compound; space group; experiment; method; volume [Å³/atom]
Pd5P8S2; P21/c, monoclinic; -; r2SCAN+rVV10; 17.3
Na4Ca(CN2)3; Im-3m; -; r2SCAN; 13.3
Sr6CaY2O9; P-31m; -; r2SCAN+rVV10; 15.7
YAu2Al2; P4/nmm; -; r2SCAN; 19.4
ZnSc8Ti9N18; C2/m; -; r2SCAN; 10.2
Co8As; I4/mmm, tetragonal; -; r2SCAN; 11.1
aluminium tetraoxycarbide (Al4CO4); Cmc21, orthorhombic; volume = 12.46 Å³/atom (diffraction); r2SCAN; 12.4
Ag2Pb2Te2Se; R-3m, rhombohedral; -; r2SCAN+rVV10; 28.2
magnesium monosulfide (MgS); P42/mnm, tetragonal; MgS (Fm-3m): volume = 17.61 Å³/atom (diffraction); r2SCAN; 23.6
aluminium nitride (AlN); P6cc, hexagonal; AlN (P63mc): volume = 10.43 Å³/atom (diffraction); HSEsol; 12.7
Rb2Ba3Ta2W2O15; P-3m1, trigonal; -; r2SCAN; 13.9
Li2InGa2Si2As; P3m1, trigonal; -; r2SCAN+rVV10; 19.4
Sr4Bi2Te; I-42d, tetragonal; -; r2SCAN; 37.0
Si2OS3; P-31m, trigonal; -; r2SCAN+rVV10; 21.0
RuOsGa2Al2; P4mm; -; r2SCAN; 13.9
Sc3P2S; Immm, orthorhombic; -; r2SCAN; 18.5
Be7SnTe8; P3m1, trigonal; -; r2SCAN+rVV10; 23.8
copper aluminium ditelluride (CuAlTe2); Pmc21, orthorhombic; -; r2SCAN+rVV10; 27.1
YBiNi2O7; Imma, orthorhombic; -; r2SCAN+U; 11.1
ZnIn3SnP5; C222, orthorhombic; -; r2SCAN; 24.5
MgTlAlGeAs4; I-4, tetragonal; -; r2SCAN+rVV10; 25.2
chalcopyrite MgSiP2; I-42d; volume = 20.65 Å³/atom (diffraction); r2SCAN+rVV10; 20.7
thallium phosphide (TlP); P212121, orthorhombic; -; r2SCAN+rVV10; 26.4
carbonyl sulphide (COS); R3m, rhombohedral; -; HSE06+D3; 21.6